crystal & space group & case & theory & calculated E$_g$ [eV] & experimental value \\
\hline
BaV2O6 & C2/m & - & DD-r2SCANH+SOC & 5.89 & - \\
LuAuSSe & R$\bar{3}$m & at the lattice parameters of LuAgSSe & HSE06 hybrid DFT & 1.64 & - \\
Mg$_3$SSe$_2$ & Immm & under an applied pressure of 5 GPa & DD-RSH-CAM & 3.29 & - \\
SrVF6 & R-3m & -1% biaxial strain in the (11-20) plane & revTPSS & 0.38 & - \\
alpha-HgS & - & biaxially strained by -1.6% in the (11$\bar{2}$0) plane & HSE06+D3(BJ) & 2.01 & unstrained HgS (P3121): band gap 2.0 eV (red form) \\
FeAgNi & I4mm & at the lattice parameters of FeRhNi & MN15-L & 0.00 & - \\
WPt$_3$S$_8$ & P$\bar{3}$m1 & - & HSE06 hybrid DFT & 0.00 & - \\
Hg3S2Se & P31m & on the lattice of Cd3S2Se & r2SCAN0 & 1.10 & - \\
Ag$_2$SbAlTe$_4$ & I$\bar{4}$ & - & DD-PBE0 & 1.12 & - \\
Ga4AlBAs6 & P3m1 & - & HSE06 hybrid DFT & 0.71 & - \\
In3Al2P5 & I-4m2 & +2% biaxial strain in the (001) plane & HSE06 hybrid DFT & 1.99 & In3Al2P5 (alloy, P63mc): band gap 2.23 eV (nanostructure, 300 K, photoluminescence) \\
Cs$_2$CaMgP$_2$ & P$\bar{4}$m2 & - & r2SCAN0 & 2.99 & - \\
ordered Sr$_{0.5}$Ca$_{0.5}$AgAuSi$_2$ & C222 & at the lattice parameters of SrCaAg$_2$Cu$_2$Si$_4$ & mBEEF & 0.00 & - \\
FrBrCl & C2/m & at 2 GPa & AK13 & 2.64 & - \\
MgCdZnO$_3$ & Imm2 & - & HSE06 hybrid DFT & 2.28 & - \\
GaAl$_6$BN$_8$ & P$\bar{4}$m2 & - & r2SCAN meta-GGA & 3.83 & - \\
NbAs & R3m & - & r2SCAN meta-GGA & 0.00 & NbAs (I41md): band gap 0 eV (metallic, no gap) \\
Na$_2$AcYS$_4$ & P2/m & under an applied pressure of 6 GPa & HSE06 hybrid DFT & 3.08 & - \\
RbNa2TaSe4 & I-42m & at 2 GPa & HSE06 hybrid DFT & 2.87 & - \\
VTiSn$_2$C$_4$ & P3m1 & - & HSE06 hybrid DFT & 0.00 & - \\
Hf$_2$ZrS$_3$Se$_3$ & P3m1 & - & Hartree-Fock & 6.70 & - \\
ordered Cs$_3$AuI$_{0.5}$Br$_{1.5}$ & C2 & - & MN15 & 4.61 & - \\
Si13C & I-4m2 & - & HSE06 hybrid DFT & 0.37 & - \\
Bi$_3$SbO$_2$Se$_4$ & Cm & - & BEEF-vdW & 1.17 & - \\
AlB2-type ZrB$_2$ & - & -2.4% [1$\bar{1}$00] uniaxial strain & HSE06 hybrid DFT & 0.00 & - \\
ZnN & F$\bar{4}$3m & at the lattice parameters of CoN & HSE06 hybrid DFT & 0.00 & - \\
HfWGe2Si2 & P4mm & - & HSE06 hybrid DFT & 0.00 & - \\
Ag$_2$MnZrSe$_4$ & Fmm2 & - & HSE06 hybrid DFT & 2.39 & - \\
TiGeO$_4$ & I$\bar{4}$m2 & - & GLLB-SC & 4.52 & - \\
MgZnSe2 & R-3m & - & r2SCANh & 1.41 & - \\
Ga$_2$AlNP$_2$ & I$\bar{4}$m2 & +1.5% [001] uniaxial strain & HSE06 hybrid DFT & 1.40 & - \\
Sn8SSe3Te4 & R-3m & - & GAM & 0.15 & - \\